When the (100) surface of Ni4Cu3Al [I4/mmm] (3.6 Å film) is calculated with HSE06, the density of electronic states g(E) within roughly 0.2 eV on either side of the Fermi level is 0.340 states/eV per atom.
When the (010) face of Ba2YS3 [No. 12] (6.3 Å thick film) is calculated with r2SCAN, the density of electronic states g(E) within roughly 0.2 eV on either side of the Fermi level is 0.358 states/eV per atom.
When the (110) face of α-ZrSi (8.3 Å thick film) is calculated with HSE03, the density of electronic states g(E) within roughly 0.2 eV on either side of the Fermi level is 0.401 states/eV per atom.
When the (110) surface of Y2ZnAl [Fm-3m] (10.0 Å film) is calculated with r2SCAN+D3(BJ)-ATM+SOC, the density of electronic states g(E) within roughly 0.2 eV on either side of the Fermi level is 0.846 states/eV per atom.
When the (001) face of PdSbF6 [No. 225] (12.5 Å thick film) is calculated with PBEsol, the density of electronic states g(E) within roughly 0.2 eV on either side of the Fermi level is 0.565 states/eV per atom.
When the (001) face of MnGa12 [No. 204] (11.2 Å thick film) is calculated with r2SCAN, the density of electronic states g(E) within roughly 0.2 eV on either side of the Fermi level is 0.373 states/eV per atom, the electron spin polarization in an energy window around EF is -6.00 % and the highest spin moment of any atom is 3.766 μ_B.
When a (0001)-oriented film of Cu3Si (ca. 8 Å thick) is calculated with BLYP, the density of electronic states g(E) within roughly 0.2 eV on either side of the Fermi level is 0.249 states/eV per atom.
When the (001) surface of Ag2ZnF5 [Cmcm] (10.6 Å film) is calculated with HSE06, the density of electronic states g(E) within roughly 0.2 eV on either side of the Fermi level is 0.476 states/eV per atom.
When Pt2Pd3Cu [P4/mmm] is calculated with r2SCAN, the density of electronic states g(E) within roughly 0.2 eV on either side of the Fermi level is 1.446 states/eV per atom.
When the (101) face of HfTa4Nb5 [No. 123] (12.9 Å thick film) is calculated with HSE06, the density of electronic states g(E) within roughly 0.2 eV on either side of the Fermi level is 0.898 states/eV per atom.
We ran LDA on the (0001) face of Mg6Rh2Pd [No. 164] (16.9 Å thick film) and found that its density of electronic states g(E) within roughly 0.2 eV on either side of the Fermi level is 0.332 states/eV per atom.
When Ti6CuTe2 [P-62m] is calculated with LDA, the density of electronic states g(E) within roughly 0.2 eV on either side of the Fermi level is 0.733 states/eV per atom.
We ran PBEsol on the (100) face of Hf2CuGa2 [No. 127] (12.7 Å thick film) and found that its density of electronic states g(E) within roughly 0.2 eV on either side of the Fermi level is 0.496 states/eV per atom.
We ran r2SCAN+SOC on HfIrIn [No. 189] and found that its density of electronic states g(E) within roughly 0.2 eV on either side of the Fermi level is 0.283 states/eV per atom.
When the (111) face of YbIn3 [No. 221] (7.9 Å thick film) is calculated with PBEsol, the density of electronic states g(E) within roughly 0.2 eV on either side of the Fermi level is 1.160 states/eV per atom.
We ran r2SCAN on the (110) surface of Sc3HfCu2 [P4/mmm] (6.8 Å film) and found that its density of electronic states g(E) within roughly 0.2 eV on either side of the Fermi level is 1.206 states/eV per atom.
When the (100) face of AgPSe [No. 62] (12.3 Å thick film) is calculated with PBEsol, the density of electronic states g(E) within roughly 0.2 eV on either side of the Fermi level is 0.150 states/eV per atom.
We ran SG4 on the (100) face of Zr3InC [No. 12] (9.7 Å thick film) and found that its density of electronic states g(E) within roughly 0.2 eV on either side of the Fermi level is 0.837 states/eV per atom.
When B19 TiAu [No. 51] is calculated with AM05, the density of electronic states g(E) within roughly 0.2 eV on either side of the Fermi level is 1.107 states/eV per atom, the average vF is 2.773 10⁵ m/s, the electron spin polarization in an energy window around EF is 6.15 % and the highest spin moment of any atom is 0.552 μ_B. Experiment gives it an ordered moment of 0.15 μB (orthorhombic Pmma, for Ti, neutron diffraction).
When the (110) face of Y2Pt2In3 [No. 12] (11.9 Å thick film) is calculated with r2SCAN+SOC, the density of electronic states g(E) within roughly 0.2 eV on either side of the Fermi level is 0.613 states/eV per atom.
We ran r2SCAN on Co4Ni5 [No. 139] and found that its density of electronic states g(E) within roughly 0.2 eV on either side of the Fermi level is 0.901 states/eV per atom, its electron spin polarization in an energy window around EF is -70.10 % and its highest spin moment of any atom is 1.973 μ_B.
When the (100) face of SrRhGa3 [No. 107] (10.8 Å thick film) is calculated with HSE06, the density of electronic states g(E) within roughly 0.2 eV on either side of the Fermi level is 0.412 states/eV per atom.
We ran PBEsol on the (11-20) surface of Mo4InGeC2 [P-6m2] (6.2 Å film) and found that its density of electronic states g(E) within roughly 0.2 eV on either side of the Fermi level is 0.761 states/eV per atom.
We ran r2SCAN on the (010) face of Mo2Co3Si4 [No. 44] (5.8 Å thick film) and found that its density of electronic states g(E) within roughly 0.2 eV on either side of the Fermi level is 0.623 states/eV per atom.